{"compound": "CdIn37Rh5Zn", "space_group": "#75", "method": "r²SCAN", "volume [Å³/atom]": 24.0}
{"compound": "Ba3B6O11F2", "space_group": "P21", "method": "r²SCAN", "density [g/cm³]": 4.31, "energy above competing phases [meV/atom]": -10, "cohesive energy [eV/atom]": 6.51}
{"compound": "K4Zr3Se14", "space_group": "C2/c", "method": "HSE06", "computed band gap [eV]": 2.23}
{"compound": "KTaO2", "space_group": "P-6m2", "method": "r2SCAN+rVV10", "formation energy [eV/atom]": -2.37}
{"compound": "K3B6O10Cl", "space_group": "R3m", "system": "gap: G0W0", "method": "the Bethe-Salpeter equation (on r2SCAN's bands)", "binding energy of the lowest singlet exciton by the Bethe-Salpeter equation [eV]": 1.485, "height of the first bright exciton above the lowest singlet [meV]": 0.000, "separation of the lowest singlet from the first that isn't dark [meV]": 0.000, "total oscillator strength of the first bright exciton [per nm³]": 0.77, "best-polarised oscillator strength of the first bright exciton [per nm³]": 2.3, "height of the lowest singlet exciton above the lowest triplet [meV]": 280.7}
{"compound": "Ba2O3Zn", "space_group": "#63", "method": "a symmetry test for piezoelectricity", "largest harvesting figure e31,f²/ε [GPa]": 0.0, "hydrostatic piezoelectric coefficient [pC/N]": 0.0, "largest piezoelectric shear coefficient [pC/N]": 0.0, "largest coupling of a shear thickness vibration [%]": 0.0}
{"compound": "LaCuSe2", "space_group": "P21/c", "measured": "volume = 23.06 Å³/atom (diffraction)", "method": "r2SCAN+rVV10", "volume [Å³/atom]": 22.9}
{"compound": "scandium oxide chloride", "space_group": "#166", "method": "r²SCAN", "electronic permittivity by r2SCAN": 3.71}
{"compound": "calcium zirconium hexafluoride", "space_group": "#148", "method": "r2SCAN+rVV10", "density [g/cm³]": 3.20, "energy above competing phases [meV/atom]": 72, "cohesive energy [eV/atom]": 5.81}
{"compound": "hafnium(IV) oxide", "space_group": "#12", "measured": "HfO2 (monoclinic, P21/c): smallest direct gap = 5.61 eV (powder, 300 K, diffuse reflectance)", "method": "HSE06", "computed least direct gap [eV]": 6.90}
{"compound": "Ag2LaSi2", "space_group": "#139", "method": "r²SCAN", "phonon-limited resistivity at 300 K [μΩ cm]": 14.8}
{"compound": "Hg2Na", "space_group": "#191", "measured": "formation enthalpy = -18.5 kcal/mol", "method": "r²SCAN", "formation energy [eV/atom]": -0.27}
{"compound": "La2NO", "space_group": "#166", "method": "r2SCAN+rVV10", "formation energy [eV/atom]": -2.44}
{"compound": "CaCuSbAs", "space_group": "P4/nmm", "method": "r2SCAN+rVV10", "density [g/cm³]": 5.76, "energy above competing phases [meV/atom]": 78, "cohesive energy [eV/atom]": 3.68, "states at Fermi level [per eV per atom]": 0.47}
{"compound": "Ba2CuF2Pt", "space_group": "#160", "method": "r²SCAN", "net magnetic moment [μB/atom]": 0.00}
{"compound": "Br3Cl6Ga", "space_group": "#155", "method": "rev-vdW-DF2", "volume [Å³/atom]": 31.8}